Calculated properties

Within PBEsol, CuAu-ordered In₀.₅Ga₀.₅Sb is found to have a bulk modulus of 47 GPa. ordered Cd₀.₅Hg₀.₅Se (P-4m2) was studied in PET-OMAD-S (machine-learned potential), where its bulk modulus equals 51 GPa. zinc-blende ZnSe (F-43m) (-2% biaxial strain in the (001) plane) was studied in PBEsol, where its bulk modulus equals 71 GPa. When unstrained ZnSe (zincblende, F-43m) is measured, the bulk modulus is 62 GPa (ultrasonic). Within PBEsol, TiNbN₂ (P-6m2) is found to have a bulk modulus of 304 GPa. Within PBEsol, Li₂AgIn (F-43m) is found to have a bulk modulus of 53 GPa. Within PBEsol, B4 zinc oxide (at 12 GPa) is found to have a bulk modulus of 199 GPa. When ZnO (wurtzite, P63mc) at ambient pressure is measured, the bulk modulus is 143 GPa. MgCd₂Se₃ (P3m1) was studied in PET-OMAD-S (machine-learned potential), where its bulk modulus equals 49 GPa. Within PBEsol, cubic strontium fluoride (Fm-3m) is found to have a bulk modulus of 74 GPa. Experimentally, SrF2 (Fm-3m) has a bulk modulus of 68.08 GPa (fluorite, 300 K, isothermal, ultrasonic pulse). Within PET-OMAD-S (machine-learned potential), strontium disilicide (R-3m) is found to have a bulk modulus of 56 GPa. Experimentally, SrSi2 (SrSi2 type, P4332) has a bulk modulus of 50.3 GPa. TiCu₂Al (Fm-3m) (at 16 GPa) was studied in PET-OMAD-S (machine-learned potential), where its bulk modulus equals 205 GPa. Within PBEsol, KLiTe (P4/nmm) is found to have a bulk modulus of 21 GPa. ordered Al₀.₂₅Ga₀.₇₅P (P-43m) was studied in PET-OMAD-S (machine-learned potential), where its bulk modulus equals 79 GPa. hexagonal close-packed ruthenium (at 4.5 GPa) was studied in PET-OMAD-S (machine-learned potential), where its bulk modulus equals 344 GPa. Measurements on Ru (P63/mmc) at ambient pressure find a bulk modulus of 321 GPa. Within PET-OMAD-S (machine-learned potential), rock-salt calcium selenide (at 4 GPa) is found to have a bulk modulus of 68 GPa. Experiment gives CaSe (Fm-3m) at ambient pressure a bulk modulus of 51 GPa. Within PET-OMAD-S (machine-learned potential), Ru₃OsSi₄ (Im-3m) is found to have a bulk modulus of 258 GPa. Within PET-OMat-S (machine-learned potential), AgMo₃ (P4/mmm) is found to have a bulk modulus of 160 GPa.